[DFT (r2SCAN)] Ti3Mo2Al in P4/mmm: calculated band gap = 0.00 eV
[hybrid DFT (HSE06)] LaNiAl4Ge2(10-10) in R-3m, 5.9 Å thick layer: calculated band gap = 0.00 eV
[DFT-PBEsol] Cs2MgSnTe4(1 0 0) in I-42m, 4.5 Å thick layer: calculated band gap = 1.55 eV
[TPSS] Sb4O7 in P-1: calculated band gap = 2.62 eV
[DFT-PBEsol] Ca2Pt2Sn in Immm: calculated band gap = 0.00 eV
[DFT (r2SCAN)] InAl2Sb3(0 1 0) in Imm2, 13.3 Å thick layer: calculated band gap = 0.84 eV
[DFT (r2SCAN)] YMnAu4, (110) film, about 8 Å thick, with Cu for the outermost Au: calculated band gap = 0.00 eV
[hybrid DFT (HSE06)] magnesium difluoride (MgF2), (110) slab, ~10 Å thick, outermost F replaced by Br: calculated band gap = 2.37 eV
[vdW-DF2] MgSnGe2O6 in R3, 2D sheet, 3 ML: calculated band gap = 2.31 eV
[DFT (r2SCAN)] BaRhB(1 0 1) in P4/nmm, 10.8 Å thick layer: calculated band gap = 0.00 eV
[MS1] ordered In0.5Ga0.5Se0.5Te0.5 in P6_3mc, 2D sheet, 3 ML: calculated band gap = 0.97 eV
[M06-SX] orthorhombic AgCNS in Pnnm: calculated band gap = 3.78 eV [measured: AgCNS (C2/c): band gap = 3.4 eV (powder, nanostructure, diffuse reflectance)]
[DFT-PBEsol] Sc5CoGa4(1 1 0) in P4/mmm, 4.5 Å thick layer: calculated band gap = 0.00 eV
[BEEF-vdW] MoVS3Se in Pm, 2D sheet, thickness 1 layer: calculated band gap = 0.00 eV
[hybrid DFT (HSE06)] Si2GeO6 in Ima2: calculated band gap = 6.68 eV
[HISS] PdGeBi in C2/m: calculated band gap = 0.00 eV